When CoPtCu (P3m1, #156) is calculated with EAM (force field), the bulk modulus is 169 GPa.

We ran LAK on SrCaHf2O6 (P4/mmm, #123) (at 3 GPa) and found that its theoretical smallest direct gap is 4.594 eV.

When Hf5TiN6 (C2/m, #12) is calculated with DFT (LDA), the density of states within about 0.4 eV of the Fermi level is 0.328 states/eV per atom.

We ran DFT-PBE on CaC2-type barium dioxide (-1% biaxial strain in the (110) plane) and found that its volume is 16.7 Å³/atom. Experiment gives unstrained BaO2 (I4/mmm) a volume of 16.33 Å³/atom (diffraction).